DFT results

formula  space group  system  functional  remark  volume per atom [Å^3/atom]  experiment
Cu<sub>3</sub>Co<sub>4</sub>Si  No. 139  -  DFT (LDA)  -  10.4  -
MgAg2SiTe3S  P1  -  DFT-PBEsol  -  27.7  -
InGa<sub>4</sub>P<sub>2</sub>As<sub>3</sub>  No. 44  -3% uniaxial strain parallel to [010]  PET-OMat-S (machine-learned potential)  -  23.2  -
CaPbTe<sub>2</sub>  No. 123  -  optB88-vdW  -  34.0  -
Na<sub>5</sub>InF<sub>8</sub>  No. 166  C2/m starting geometry  PBEsol+D3(BJ)  -  14.7  -
Mn<sub>2</sub>Li<sub>3</sub>Au<sub>3</sub>  No. 47  -  MACE-MPA-0 (machine-learned potential)  not the ground state  16.1  -
Hf<sub>2</sub>Nb<sub>3</sub>Te<sub>4</sub>  No. 8  -  DFT-r2SCAN  -  23.1  -
AlB2  P6/mmm  -  DFT (LDA)  -  8.3  -
Ag2SbGaTe4  C2  -  PET-OMat-S (machine-learned potential)  -  34.9  -
Ni3CuAl2  P3m1  -  DFT-HSE06  -  12.0  -
SnGeSi10  P3m1  -  DFT-PBEsol  -  21.3  -
InGaS<sub>3</sub>  No. 36  -  r2SCAN+D3(BJ)  -  22.2  -
Cu4GeSb3  Pm-3m  -  DFT-HSE06  -  18.9  -
rock-salt LuBi  Fm-3m  -1% uniaxial strain along [001]  WC  -  28.7  -
CaMgPb<sub>2</sub>P<sub>4</sub>  No. 39  -  DFT-r2SCAN  -  28.8  -
C5H5NTe3  P-1  at 1.5 GPa  PET-MAD-S 1.6+D3(BJ) (machine-learned potential)  -  13.5  -
MnRuRhGe  No. 216  under biaxial strain of -2% in the (001) plane  MACE-MPA-0 (machine-learned potential)  -  13.7  -
Bi<sub>2</sub>Sb<sub>2</sub>STe<sub>5</sub>  No. 160  +1% uniaxial strain parallel to [11-20]  r2SCAN+D3(BJ)  -  32.2  -
In<sub>3</sub>Ga<sub>2</sub>P<sub>2</sub>As<sub>3</sub>  No. 8  -  DFT-PBEsol  -  24.7  -
MnFePdNi<sub>5</sub>  No. 38  -  DFT-HSE06  -  12.0  -
C<sub>2</sub>N<sub>2</sub>Se<sub>3</sub>  No. 62  -  r2SCAN+D3(BJ)  -  21.1  volume 21.32 Å³/atom (125 K, diffraction)
Cd<sub>3</sub>S<sub>2</sub>Te  No. 8  under biaxial strain of +3% in the (001) plane  DFT-r2SCAN  -  29.4  -
TaWMo<sub>2</sub>Co<sub>12</sub>  No. 187  under biaxial strain of +2% in the (0001) plane  MACE-MPA-0 (machine-learned potential)  -  12.0  -
Hf<sub>4</sub>ZrS<sub>9</sub>Se  No. 156  -  rev-vdW-DF2  -  22.3  -